Compound; Symmetry; Case; observed; Functional; Result
rhombohedral Ca₅La₃Se₈; R3̄m; -; -; DFT-r2SCAN; atomic volume 27.0 Å3/atom
β-FeMoO4; C2/m; -; density = 4.368 g/cm³ (β (MnMoO4 type, monoclinic), X-ray density); r²SCAN+U+rVV10; "volumetric mass density 4.39 g cm⁻³; decomposition energy ΔEd (compound minus competing phases) 40 meV atom⁻¹"
DyAuGe; P63mc; -; -; DFT-r2SCAN; "volumetric mass density 11.54 g cm⁻³; decomposition energy ΔEd (compound minus competing phases) -99 meV atom⁻¹; DOS(EF) 0.12 per eV per atom"
hexagonal Ho₂CTe; P6₃/mmc; -; -; r²SCAN+rVV10; "volumetric mass density 9.02 g cm⁻³; decomposition energy ΔEd (compound minus competing phases) -59 meV atom⁻¹; DOS(EF) 0.11 per eV per atom"
tetragonal ZnBeTe₂; P4̄m2; -; -; r²SCAN+rVV10; calculated smallest direct gap 2.38 eV
Tl2SnAs2Se6; P-3; -; -; r²SCAN+rVV10; "volumetric mass density 6.14 g cm⁻³; decomposition energy ΔEd (compound minus competing phases) -13 meV atom⁻¹; energy of cohesion 3.10 eV atom⁻¹"
orthorhombic Ca₂Pd₄Ge₃; Cmce; (011)-oriented surface; -; DFT-r2SCAN; E_vac − EF 3.72 eV
orthorhombic Ir₂InB₂; Cmmm; -; -; DFT-r2SCAN; magnetization M 0.00 μB per atom
AlVO4-type AlPO₄; -; -; AlPO4 (berlinite, P3121): bulk modulus = 36 GPa (single crystal, isothermal, pressure derivative assumed 4, static compression); DFT-r2SCAN; bulk modulus 144 GPa
α-ZnP₂; -; -; band gap = 2.14 eV (300 K, indirect absorption edge); GW (G₀W₀@HSE06); calculated Eg 2.44 eV
monoclinic MgZn₂Te₃; Cc; -; -; DFT-HSE06; "calculated smallest direct gap 2.59 eV; calculated energy gap including spin-orbit interaction 2.29 eV"
triclinic Y₄Zr₃O₁₂; P1̄; -; -; DFT-HSE06; calculated Eg 5.83 eV
rhombohedral BiGeTe₃; R3̄; -; -; HSE06, on optB86b-vdW's cells; HSE06 bandgap shift ΔEg for +1% in-plane strain -86 meV
triclinic As₁₆S₁₇; P1; -; -; DFT-r2SCAN; E_f -0.15 eV atom⁻¹
orthorhombic PtSiSb; Pbca; -; -; r²SCAN+rVV10; "G-modulus 88 GPa; Young modulus 218 GPa"
monoclinic ScIrO₄; P2₁/c; (100)-oriented surface; -; DFT-r2SCAN; ionisation energy 5.45 eV
Co2CrAl; Fm-3m; -; -; DFT-r2SCAN; E_f -0.20 eV atom⁻¹
monoclinic KBiO₂; C2/c; -; -; DFT-r2SCAN; "G-modulus 19 GPa; Young modulus 49 GPa"
Zr3Mn2Ga6; Pmmn; -; -; DFT-r2SCAN; bulk modulus 103 GPa
BaCa2Br6; P-31m; -; -; DFT-r2SCAN; bulk modulus 22 GPa
orthorhombic FePt₅; Cmmm; -; -; DFT-r2SCAN; atomic volume 14.9 Å3/atom
CrAl3; I4/mmm; (111) surface; -; DFT-r2SCAN; E_vac − EF 4.28 eV
rhombohedral CoNi₃; R3̄m; -; -; DFT-r2SCAN; "volumetric mass density 9.25 g cm⁻³; decomposition energy ΔEd (compound minus competing phases) 16 meV atom⁻¹; energy of cohesion 4.67 eV atom⁻¹; DOS(EF) 1.03 per eV per atom"
orthorhombic CoPt₃O₆; Cmmm; (111)-oriented surface; -; DFT-r2SCAN; specific surface energy 1.65 J/m^2